DFT results

[r2SCAN meta-GGA] B₅N₂As₃ [R3m] (remark: without LO-TO splitting): highest zone-center phonon = 1003 cm⁻¹
[PET-OMAD-S (machine-learned potential)] CdGeN2 [R-3m] (remark: without LO-TO splitting): highest zone-center phonon = 912 cm⁻¹
[PET-MAD-S 1.6 (machine-learned potential)] TiGe [Immm] (remark: without LO-TO splitting): highest zone-center phonon = 318 cm⁻¹
[HSE06+D3(BJ)] ordered Zr₀.₅Ti₀.₅Se₂ [P2/m], uniaxial strain ε = -3% along [010] (remark: without LO-TO splitting): highest zone-center phonon = 321 cm⁻¹
[DFT (PBEsol)] ordered In₀.₂₅Al₀.₇₅P [Pm] (remark: without LO-TO splitting): highest zone-center phonon = 440 cm⁻¹
[DFT (PBEsol)] ordered Ca₂AuSb₀.₅P₀.₅ [P2/m] (remark: without LO-TO splitting): highest zone-center phonon = 234 cm⁻¹
[MACE-MPA-0 (machine-learned potential)] ZrNiCuAl [F4̄3m] (remark: without LO-TO splitting): highest zone-center phonon = 262 cm⁻¹
[PET-MAD-S 1.6 (machine-learned potential)] CsLiSnBr₄Cl₂ [C2], -1% biaxial strain parallel to (001) (remark: without LO-TO splitting): highest zone-center phonon = 293 cm⁻¹
[rVV10] CuC₂N₂S₂ [C2/m] (remark: without LO-TO splitting): highest zone-center phonon = 2078 cm⁻¹
[HSE06+D3] YSeI [Pmmn] (remark: without LO-TO splitting): highest zone-center phonon = 202 cm⁻¹
[GFN1-xTB (tight binding)] SnSi₅ [C2/m] (remark: without LO-TO splitting): highest zone-center phonon = 474 cm⁻¹
[DFT (PBEsol)] RuWN [Imma] (remark: without LO-TO splitting): highest zone-center phonon = 511 cm⁻¹
[BEEF-vdW] LaIn₂BiTe₄ [P2/m], +3.6% biaxial strain parallel to (001) (remark: doubtful: differences from other cells or methods may come from unequal k-meshes, smearings or other settings; without LO-TO splitting): highest zone-center phonon = 115 cm⁻¹
[DFT (PBEsol)] Sn₂CGe [P6₃mc], -3.6% biaxial strain parallel to (101̄0) (remark: without LO-TO splitting): highest zone-center phonon = 571 cm⁻¹
[DFT (PBEsol)] CsPbBr₃ [Cmcm], (010) plane strained biaxially by +3.6%, remaining dimensions unchanged (remark: without LO-TO splitting): highest zone-center phonon = 125 cm⁻¹
[PET-OMat-S+D3(BJ) (machine-learned potential)] KBaBi [F-43m] (remark: without LO-TO splitting): highest zone-center phonon = 110 cm⁻¹
[PET-MAD-S 1.6 (machine-learned potential)] ScAl5N6 [P-4m2] (remark: without LO-TO splitting): highest zone-center phonon = 836 cm⁻¹
[DFT (PBEsol)] GaAl4N5 [Immm] (remark: without LO-TO splitting): highest zone-center phonon = 770 cm⁻¹
[rVV10] Pt₃S₂Se₄ [P3m1], with the lattice vectors of Sn₃S₂Se₄ (remark: without LO-TO splitting): highest zone-center phonon = 275 cm⁻¹
[DFT (PBEsol)] ordered Sc₀.₂₅In₀.₂₅Ga₀.₅N [I4̄] (remark: without LO-TO splitting): highest zone-center phonon = 627 cm⁻¹
[DFT (PBEsol)] tetragonal SrCuO₂, -0.8% biaxial strain parallel to (001) (remark: without LO-TO splitting): highest zone-center phonon = 550 cm⁻¹; vs experimental value: unstrained SrCuO2 (Cmcm): highest zone-centre phonon 580 cm⁻¹ (single crystal, polarized far-infrared reflectivity fit)
[PET-OMAD-S (machine-learned potential)] ordered Ge₀.₇₅Sn₀.₂₅Se₀.₂₅Te₀.₇₅ [P4/mmm] (remark: without LO-TO splitting): highest zone-center phonon = 139 cm⁻¹
[DFT-LDA] PdIn₂ [Fm3̄m] (remark: without LO-TO splitting): highest zone-center phonon = 163 cm⁻¹
[DFT (PBEsol)] In₄Al₄NAs₇ [R3m], pressurized to 1 GPa (remark: without LO-TO splitting): highest zone-center phonon = 692 cm⁻¹